Computed values

NaTaS3 [R3c] by MACE-MPA-0+D3(BJ) (machine-learned potential) → volume 20.9 Å³ per atom
Ba3HfSn2O9 [P4/mmm] by SevenNet-l3i5 (machine-learned potential) → shear modulus (Hill average) 93.15 GPa, Young's modulus (Hill average) 230.3 GPa, Poisson's ratio (Hill average) 0.236, longitudinal speed of sound in a polycrystal 6.079 km/s, transverse speed of sound in a polycrystal 3.572 km/s, elastic Debye temperature 480.8 K
In2AlP2As [P3m1], at a pressure of 3 GPa by r2SCAN → volume 23.8 Å³ per atom
8H-ZnS, at a pressure of 8 GPa by PBEsol → hole mass (harmonic mean over directions) 0.404 m_e [lab value: ZnS (phase not stated) at ambient pressure: hole mass 0.59 m_e]
ordered MgS0.75Te0.25 [P3m1] by r2SCAN → lowest optical phonon at the zone centre (negative if imaginary) 42.17 cm⁻¹
ordered KBeAs0.5Sb0.5 [P-6m2] by LDA (VWN) → hole mass (harmonic mean over directions) 0.309 m_e
ordered In0.75Al0.25N [Pc], ε_biax = -1% in the (001) plane by PBEsol → volume 13.8 Å³ per atom
PdAu7 [Fm-3m] by EAM (force field) → shear modulus (Hill average) 30.49 GPa, Young's modulus (Hill average) 86.32 GPa, elastic constant C11 192.4 GPa, elastic constant C12 159.9 GPa, elastic constant C44 46.42 GPa, Poisson's ratio (Hill average) 0.416
CrSBr [Pmmn], +0.8% uniaxial strain along [001] by rSCAN → largest spin moment on one atom 2.876 μB [lab value: CrSBr (Pmmn): ordered moment 3.09 μB (for Cr, at 1.8 K, by neutron diffraction, on a powder)]
trigonal Mg3As2 by LDA → volume 20.6 Å³ per atom [lab value: Mg3As2 (Pn-3m): volume 22.70 Å³/atom (diffraction)]
Y3InN4 [R-3m], -2.4% uniaxial deformation along [0001], cell otherwise fixed by r2SCAN0 → calculated smallest direct gap 3.545 eV
CuPt-ordered In0.5Ga0.5Sb by revPBE → formation energy -0.15 eV per atom